Computed values

At the mBJ level, ferroelectric orthorhombic HfO2 shows a calculated largest gap near EF of 6.098 eV and a calculated E_LUMO − E_HOMO of 6.098 eV. Measurements on HfO2 (phase not stated) find a band gap of 5.8 eV.

At the LDA level, a neutral S vacancy (site 3 of 6) in NaYP2S6 (P-1) (40-atom cell) shows a calculated largest gap near EF of 2.340 eV and a calculated E_LUMO − E_HOMO of 2.340 eV.

At the AM05 level, Pb substituting for Li in LiCl (F-43m) (1 in 27) shows a calculated largest gap near EF of 3.854 eV and a calculated E_LUMO − E_HOMO of 0.000 eV. In the lab, undoped LiCl (Fm-3m) shows a band gap of 9.5 eV (approximate, exciton absorption not clearly separated, optical absorption).

According to LDA, Ge3Si7 (I-4m2, tetragonal) has a calculated largest gap near EF of 0.371 eV and a calculated E_LUMO − E_HOMO of 0.371 eV. Experiment gives Si0.70Ge0.30 (alloy, amorphous) an optical gap of 1.5 eV (film, hydrogenated amorphous alloy).

According to HSE06, Se_Ta in Ba3O9SrTa2 (P-3m1, trigonal) (on 1 of 4 sublattice sites) has a calculated largest gap near EF of 2.581 eV, a calculated E_LUMO − E_HOMO of 1.157 eV, a net magnetic moment of the simulation cell (spin only) of 1 Bohr magnetons and a largest local magnetic moment (spin contribution) of 0.172 Bohr magnetons.

According to mBJ, As substituting for Te in Cu3VS3Te (R3m) (1 in 4) has a calculated largest gap near EF of 0.869 eV and a calculated E_LUMO − E_HOMO of 0.000 eV.

At the AK13 level, Ag_Mg in Cd2MgTe4Zn (P1, triclinic) (on 1 of 4 sublattice sites) shows a calculated largest gap near EF of 2.212 eV and a calculated E_LUMO − E_HOMO of 0.000 eV.

According to HSE06, neutral potassium on the rubidium site in Li2KRbSe2 (P4mm) (48-atom cell) has a calculated largest gap near EF of 3.398 eV and a calculated E_LUMO − E_HOMO of 3.398 eV.

At the HSE06 level, Ni_Zn (site 2 of 2) in CdO4Zn3 (Pmm2, orthorhombic) (on 1 of 12 sublattice sites) (remark: doubtful) shows a calculated largest gap near EF of 1.247 eV. In experiments on CdO4Zn3 (alloy, P63mc), the band gap is 2.46 eV (film, near-band-edge luminescence).

According to HSE06, Na_Mg in AgAlMg2S4 (I-42m, tetragonal) (on 1 of 10 sublattice sites) has a calculated largest gap near EF of 3.187 eV, a calculated E_LUMO − E_HOMO of 0.094 eV, a net magnetic moment of the simulation cell (spin only) of 1 Bohr magnetons and a largest local magnetic moment (spin contribution) of 0.070 Bohr magnetons.

At the LDA level, AlBa2LiS4 (P2_1/m, monoclinic) shows a calculated largest gap near EF of 2.081 eV and a calculated E_LUMO − E_HOMO of 2.081 eV.

At the HSE06 level, P_N in AtH4N (P-43m, cubic) (on 1 of 8 sublattice sites) shows a calculated largest gap near EF of 3.379 eV and a calculated E_LUMO − E_HOMO of 3.379 eV.

According to r2SCAN, Ni_Ga in Al3Ga2InP6 (P-4m2, tetragonal) (on 1 of 4 sublattice sites) has a calculated largest gap near EF of 0.961 eV and a calculated E_LUMO − E_HOMO of 0.000 eV.

According to SG4, BiCs4Cu2Sb (Amm2, orthorhombic) has a calculated largest gap near EF of 1.065 eV and a calculated E_LUMO − E_HOMO of 1.065 eV.

According to LDA+U+SOC, Er substituting for In in InGaZnO4 (R3m) (1 in 4) (remark: doubtful) has a calculated largest gap near EF of 1.815 eV. When undoped InGaZnO4 (R-3m) is measured, the band gap is 3.5 eV (single crystal).

At the PBEsol level, neutral Si_Ge (site 5 of 7) in Ge7Si5 (Pm, monoclinic) (cell size N_atoms = 24) shows a calculated largest gap near EF of 0.435 eV and a calculated E_LUMO − E_HOMO of 0.435 eV.

At the DD-r2SCANH level, neutral He_i in alpha-O3U (P-3m1, trigonal) (cell size N_atoms = 36) shows a calculated largest gap near EF of 2.889 eV and a calculated E_LUMO − E_HOMO of 2.889 eV. Measurements on O3U (P-3m1) find a band gap of 2.26 eV (film, UV-vis spectroscopy).

At the HSE06 level, Br5Cs2ITh (I4mm, tetragonal) shows a calculated largest gap near EF of 4.859 eV and a calculated E_LUMO − E_HOMO of 4.859 eV.

According to DD-RSH-CAM+SOC, Cl substituting for I in KHBrI (Pm) (1 in 8) has a calculated largest gap near EF of 6.463 eV and a calculated E_LUMO − E_HOMO of 6.463 eV.

At the HSE06 level, Be2F8NaRb3 (P-3m1, trigonal) shows a calculated largest gap near EF of 9.072 eV and a calculated E_LUMO − E_HOMO of 9.072 eV.

According to DD-RSH-CAM, Mg2N3P (Cmc2_1, orthorhombic) has a calculated largest gap near EF of 6.085 eV and a calculated E_LUMO − E_HOMO of 6.085 eV. Experimentally, Mg2N3P (Cmc21) has a band gap of 5.0 eV (powder, diffuse reflectance).

At the GW (G0W0 from r2SCAN) level, Cd3Mg3O8Zn2 (C2/m, monoclinic) shows a calculated largest gap near EF of 2.734 eV and a calculated E_LUMO − E_HOMO of 2.734 eV.

According to optB86b-vdW, neutral Vac_Hf in CaHfO3 (Imma, orthorhombic) (cell size N_atoms = 30) has a calculated largest gap near EF of 3.795 eV and a calculated E_LUMO − E_HOMO of 0.000 eV.

According to PBEsol+D3, hexagonal Ga2S3 has a calculated largest gap near EF of 1.744 eV and a calculated E_LUMO − E_HOMO of 1.744 eV. Experiment gives Ga2S3 (Cc) a band gap of 2.8 eV.

According to HSE06, Cr_Sn in kesterite Cu2Se4SnZn (doped with 12.5% chromium) (remark: doubtful: the k-mesh, or the interpolation on it, may be too coarse) has a calculated largest gap near EF of 0.875 eV and a calculated E_LUMO − E_HOMO of 0.875 eV. Experimentally, undoped Cu2Se4SnZn (I-4) has a band gap of 1.0 eV.

According to HSE12s, Al4As5In3Sb2 (Cm, monoclinic) has a calculated largest gap near EF of 0.991 eV and a calculated E_LUMO − E_HOMO of 0.991 eV.

According to HSE06, AgInO8Se2 (C2/m, monoclinic) has a calculated largest gap near EF of 3.070 eV and a calculated E_LUMO − E_HOMO of 3.070 eV.

According to ωB97X, Te_I (site 2 of 2) in I6K2NaY (R3, rhombohedral) (on 1 of 18 sublattice sites) (remark: doubtful) has a calculated largest gap near EF of 5.782 eV.

At the HISS level, a neutral S vacancy in AgC2N2H4S (P-1) (60-atom cell) shows a calculated largest gap near EF of 5.007 eV and a calculated E_LUMO − E_HOMO of 5.007 eV.

According to HLE16, Ge3Si (Cmcm, orthorhombic) has a calculated largest gap near EF of 0.585 eV and a calculated E_LUMO − E_HOMO of 0.585 eV.

According to HISS, Gd_Ta in wolframite-type GaO4Ta (P2/c, monoclinic) (on 1 of 4 sublattice sites) (remark: doubtful: the cell isn't fully relaxed) has a calculated largest gap near EF of 2.948 eV, a calculated E_LUMO − E_HOMO of 2.663 eV, a net magnetic moment of the simulation cell (spin only) of 5 Bohr magnetons and a largest local magnetic moment (spin contribution) of 6.893 Bohr magnetons. Experimentally, undoped GaO4Ta (P2/c) has a band gap of 4.61 eV (powder, diffuse reflectance).

According to TASK, Cd_Ca in Al2CaO4 (P2_1/m, monoclinic) (on 1 of 4 sublattice sites) has a calculated largest gap near EF of 5.722 eV and a calculated E_LUMO − E_HOMO of 5.722 eV.